{"compound": "CoFe", "space_group": "P-3m1", "method": "DFT (PBEsol)", "remark": "doubtful", "net magnetic moment μ [Bohr magnetons per atom]": 0.00, "experiment": "CoFe (phase not stated): saturation moment per atom = 2.4 μB (293 K)"}
{"compound": "Ag2MnGeS4", "space_group": "I-42m", "method": "DFT (PBEsol)", "remark": "not the ground state", "net magnetic moment μ [Bohr magnetons per atom]": 0.62}
{"compound": "Pr3InN", "space_group": "Pm-3m", "method": "RPBE", "net magnetic moment μ [Bohr magnetons per atom]": 1.47}
{"compound": "MgCoAsCl", "space_group": "P3m1", "method": "SCAN", "net magnetic moment μ [Bohr magnetons per atom]": 0.43}
{"compound": "RuCoNi", "space_group": "I4mm", "method": "DFT (PBEsol)", "remark": "doubtful", "net magnetic moment μ [Bohr magnetons per atom]": 0.33}
{"compound": "MnZnTe2", "space_group": "R-3m", "method": "DFT (PBEsol)", "net magnetic moment μ [Bohr magnetons per atom]": 0.95}
{"compound": "RuVO4", "space_group": "Cmmm", "system": "on the lattice of RuNbO4", "method": "DFT (PBE)", "net magnetic moment μ [Bohr magnetons per atom]": 0.23}
{"compound": "WReS3Te", "space_group": "P3m1", "method": "r2SCAN+rVV10", "net magnetic moment μ [Bohr magnetons per atom]": 0.12}
{"compound": "NiFe", "space_group": "Pm-3m", "method": "DFT (LDA)", "net magnetic moment μ [Bohr magnetons per atom]": 1.66, "experiment": "NiFe (alloy, Fm-3m): saturation moment per atom = 1.64 μB (magnetic induction)"}
{"compound": "FeCoNi", "space_group": "P3m1", "system": "-1.5% uniaxial strain along [0001]", "method": "DFT (r2SCAN)", "net magnetic moment μ [Bohr magnetons per atom]": 1.73, "experiment": "unstrained Fe0.3333Co0.3333Ni0.3333 (alloy, Fm-3m): saturation moment per atom = 1.7 μB (5 K, SQUID magnetometry)"}
{"compound": "FeOsO4", "space_group": "C2/m", "method": "DFT (r2SCAN)", "net magnetic moment μ [Bohr magnetons per atom]": 0.53}
{"compound": "VFe2Rh", "space_group": "R-3m", "method": "DFT (PBE)", "net magnetic moment μ [Bohr magnetons per atom]": 0.36}
{"compound": "Y3TiO6", "space_group": "P-62m", "method": "DFT (PBEsol)", "net magnetic moment μ [Bohr magnetons per atom]": 0.08}
{"compound": "Ru4Co3", "space_group": "R-3m", "method": "DFT (PBEsol)", "net magnetic moment μ [Bohr magnetons per atom]": 0.35}
{"compound": "Nb2FeCo3", "space_group": "P6_3/mmc", "method": "SCAN", "net magnetic moment μ [Bohr magnetons per atom]": 1.06}
{"compound": "CdCoO2", "space_group": "P4/mmm", "method": "RPBE", "remark": "not the ground state", "net magnetic moment μ [Bohr magnetons per atom]": 0.75}
{"compound": "cubic perovskite potassium nickel trifluoride", "system": "+1.2% uniaxial strain along [110]", "method": "PBEsol+U", "net magnetic moment μ [Bohr magnetons per atom]": 0.00}
{"compound": "Fe2PI", "space_group": "R-3m", "method": "DFT (PBE)", "net magnetic moment μ [Bohr magnetons per atom]": 0.51}
{"compound": "Nb3MoO8", "space_group": "Cmmm", "method": "HSEsol", "net magnetic moment μ [Bohr magnetons per atom]": 0.25}
{"compound": "B2 TiAu", "method": "DFT (PBEsol)", "net magnetic moment μ [Bohr magnetons per atom]": 0.37}
{"compound": "MgMnO2", "space_group": "R-3m", "method": "DFT (PBE)", "remark": "not the ground state", "net magnetic moment μ [Bohr magnetons per atom]": 1.25}
{"compound": "CoFePtNi9", "space_group": "P4mm", "method": "DFT (PBEsol)", "net magnetic moment μ [Bohr magnetons per atom]": 0.88}
{"compound": "Mn2STe", "space_group": "Pm", "system": "+0.75% uniaxial strain along [100]", "method": "DFT (PBE)", "net magnetic moment μ [Bohr magnetons per atom]": 0.00}
{"compound": "BaLaFe2O5", "space_group": "Pmma", "method": "DFT (r2SCAN)", "net magnetic moment μ [Bohr magnetons per atom]": 0.07}